DFT results

formula, space group, case, functional, remark, result, expt.
wurtzite CdSe, #186, +2% strain applied along the [0001] axis, bond-order (force field), -, cell volume per atom 27.9 Å3/atom, unstrained CdSe (P63mc): volume = 28.05 Å³/atom (diffraction)
RuGeO4, Cmmm, -, GGA-PBE, -, formation enthalpy -1.21 eV/atom, -
NaPAsI, #99, -, GGA-PBEsol, -, formation enthalpy -0.22 eV/atom, -
Pb₄Mg₂S₅Se, #156, -, GGA-PBE, -, density 4.865 g/cm³; mean nearest-neighbor separation 2.666 Å; lattice parameter a 4.260 Å; lattice parameter c 24.25 Å; Pb-site bond length averaged over the 4 nearest neighbours 2.875 Å, -
SnTiSr₂O₆, #123, at p = 8 GPa, HSE, -, theoretical E_g (direct) 4.801 eV, -
EuSr2Al2As4, C2/c, -, PBE+U, -, largest on-site spin moment 6.730 Bohr magnetons, -
cotunnite (PbCl₂), #62, -, SevenNet-l3i5 (machine-learned potential), -, cell volume per atom 28.2 Å3/atom, volume = 25.91 Å³/atom (diffraction)
CoF₂, #136, -, GGA-PBE, -, largest on-site spin moment 2.590 Bohr magnetons, "ordered moment = 2.57 μB (for Co, at a low temperature)"
AlGa₂ScO₆, #146, -, GGA-PBEsol, -, C33 315.1 GPa; C44 87.18 GPa; Poisson's ratio ν_H in the Hill approximation 0.303; polycrystalline P-wave velocity 8.022 km/s; transverse acoustic velocity v_T in polycrystalline form 4.268 km/s; Debye temperature Θ_D from the average sound velocity 662.9 K, -
VAsBr, #156, +1% strain applied along the [11̄00] axis, PBE+D3(BJ), -, theoretical band gap 0.00 eV, -
Pd₆PtFe₇, #123, "(001)-plane biaxial strain: +1.5%, cell clamped out of plane", GGA-PBEsol, -, magnetic moment per atom 1.65 μB/atom, -
ZrBr4, P2/c, -, GLLB-SC, doubtful, orientationally averaged effective hole mass (harmonic average) 1.290 m0, -
MnFePt3Ni3, Pmm2, -, GGA-PBEsol, -, formation enthalpy -0.20 eV/atom, -
FeCu2, Fm-3m, -, GGA-PBEsol, -, formation enthalpy 0.72 eV/atom, -
MgCd2PAs, P3m1, -, GGA-PBEsol, -, arithmetic mean of the Voigt and Reuss shear moduli 23.89 GPa; aggregate Young's modulus Y (VRH) 63.69 GPa; C11 105.5 GPa; C12 56.42 GPa; C13 36.33 GPa; C33 105.1 GPa, -
SnAu₂CO, #38, -, MACE-MPA-0 (machine-learned potential), -, cell volume per atom 17.7 Å3/atom, -
ZrHfBa₂P₄, #99, under biaxial strain of -1% in the (001) plane, GGA-PBEsol, -, lattice strain perpendicular to the (001) planes 0.670 %, -
TaAu, #123, cell parameters taken from AuCu, EAM (force field), -, lowest q = 0 optical phonon frequency ν_opt (minus sign if imaginary) 150.5 cm^-1, -
BiZrBaNaO₆, #216, "(001)-plane biaxial strain: +2.4%, cell clamped out of plane", GGA-PBE, doubtful, conduction-band effective mass 0.33 m0, -
Cu₅Gd₄P₇, #121, -, PBE+U, -, lattice parameter a 5.291 Å; lattice parameter c 19.84 Å, -
CuBiTe2, R3m, -, GGA-PBE, -, electronic DOS in a window of about ±0.2 eV centered on the Fermi energy 0.310 states/eV per atom, -
Nd2CrAl3, P63/mmc, -, GGA-PBE, -, lattice parameter a 9.359 Å; lattice parameter c 7.256 Å, -
Al5InAs3P3, P1, +3.6% uniaxial strain along [100], GGA-PBEsol, -, theoretical band gap 1.23 eV, -
Sn3Sb5, P4mm, -, GGA-PBE, -, formation enthalpy 0.02 eV/atom, -